Compound	Space group	Functional	Result	experiment
L21 Ru2TiGe	-	RPBE	lattice parameter a 6.116 Å	a = 6.034 Å (polycrystal, 300 K, powder X-ray diffraction)
alpha-Sm	R-3m, rhombohedral	BEEF-vdW	lattice parameter a 3.661 Å; c lattice constant 26.408 Å	a = 3.621, c = 26.25 Å
BaZnP2O7	P-1, triclinic	DFT-r2SCAN	lattice parameter a 5.311 Å; length of lattice vector b 7.357 Å; c lattice constant 7.595 Å; interaxial angle alpha 102.57 degrees; interaxial angle β 92.50 degrees; γ 94.11 degrees	-
Cu3Au-type PdAu3	-	rev-vdW-DF2	lattice parameter a 4.070 Å	-